[r²SCAN50] Br2 Ca1 Cl4 Pb2 (space group Cm, monoclinic): calculated band gap = 6.83 eV
[SevenNet-0+D3(BJ) (machine-learned potential)] RbNaCdSe2 (space group I-4m2) (remark: without LO-TO splitting): highest zone-center phonon = 226 cm⁻¹
[HSE06] V1 W4 Zr1 (space group F-43m, cubic), keeping the ZrNbW4 lattice: calculated band gap = 0.00 eV
[rVV10] tetradymite-type Sb2SeTe2 (space group R-3m, rhombohedral), shear strain of +2.25% between the [1-100] and [0001] directions (remark: without LO-TO splitting): highest zone-center phonon = 168 cm⁻¹; vs observed: unstrained Sb2SeTe2 (rhombohedral tetradymite-type, R-3m): highest zone-centre phonon = 168 cm⁻¹ (300 K, polarised micro-Raman)
[PBEsol] As1 Ca2 H1 (space group P-3m1, trigonal): electron effective mass = 0.67 electron masses
[HSE06] TaNb3SbN3 (space group Cm): density of states within about 0.2 eV of the Fermi level = 0.195 states/eV per atom
[RS-DDH] magnesium germanium nitride (MgGeN2) (space group I-42d, tetragonal), P = 9 GPa: calculated band gap = 4.67 eV; vs observed: MgGeN2 (Pna21): band gap = 4.28 eV (film, optical transmittance)
[vdW-DF3-opt2] LaH2I (space group P-3m1), +1.8% shear strain between [11-20] and [0001]: energy relative to the unstrained cell = 0.187 meV/atom, shear stress = 0.163 GPa
[PBEsol] Ag2 B2 Se1 Te3 (space group C2, monoclinic) (remark: doubtful): mean electronic relative permittivity = 11.55, long-wavelength refractive index (mean over directions) = 3.399
[MACE-MPA-0+D3(BJ) (machine-learned potential)] La2 Na1 S6 Ta1 (space group R3, rhombohedral): shear modulus (Hill average) = 13.66 GPa, Young's modulus (Hill average) = 36.96 GPa, elastic constant C11 = 72.10 GPa, elastic constant C12 = 47.23 GPa, elastic constant C13 = 29.47 GPa, elastic constant C33 = 44.00 GPa
[vdW-DF-C09] zinc-blende magnesium selenide, (001) in-plane biaxial strain of +0.8%: energy relative to the unstrained cell = 0.480 meV/atom, mean in-plane stress, positive in tension = 0.357 GPa
[HSE12s] As2 Sc3 (space group R-3m, rhombohedral): density of states within about 0.2 eV of the Fermi level = 0.627 states/eV per atom
[HSE06] CsAcF4 (space group P4/mmm), +3% uniaxial strain along [001], other dimensions held: calculated band gap = 7.79 eV
[PBE0] Bi2O2Se (space group I4/mmm): calculated band gap = 1.76 eV
[rev-vdW-DF2] Hf1 S4 Sn1 (space group P-3m1, trigonal), (0001) in-plane biaxial strain of +1%: energy relative to the unstrained cell = 2.106 meV/atom, mean in-plane stress, positive in tension = 1.492 GPa
[vdW-DF3-opt2] Sc2Ti2SiGe (space group Imma): calculated band gap = 0.00 eV
[HSE06] Ir2 Nb1 Rh1 (space group P4/mmm, tetragonal): density of states within about 0.2 eV of the Fermi level = 0.274 states/eV per atom, mean Fermi velocity = 7.769 10⁵ m/s, shear modulus (Hill average) = 216.4 GPa, Young's modulus (Hill average) = 534.0 GPa, elastic constant C11 = 559.8 GPa, elastic constant C12 = 210.9 GPa
[PET-OMat-S (machine-learned potential)] TiTa4Mo (space group C2/m), +0.75% uniaxial strain along [100]: volume = 17.6 Å³ per atom
[PET-OMAD-S (machine-learned potential)] As4 Cd1 In2 Si1 (space group I-42m, tetragonal): volume = 26.0 Å³ per atom
[PBEsol] As3 Be2 P1 Sn2 (space group C2, monoclinic), (001) in-plane biaxial strain of -1.5%: calculated smallest direct gap = 0.691 eV
[PBEsol] Au1 Zr7 (space group P4/mmm, tetragonal), keeping the Nb7Au lattice: density of states within about 0.2 eV of the Fermi level = 0.887 states/eV per atom
[r2SCAN] Co1 Cu4 Sn1 (space group F-43m, cubic) (remark: not the ground state): volume = 13.4 Å³ per atom
[PBEsol] Cd1 O6 Sn2 Sr1 (space group R3, rhombohedral): elastic Debye temperature = 452.8 K
[r2SCAN] Co2 Fe8 Ge1 Sn1 (space group I4/mmm, tetragonal): formation energy = 0.07 eV per atom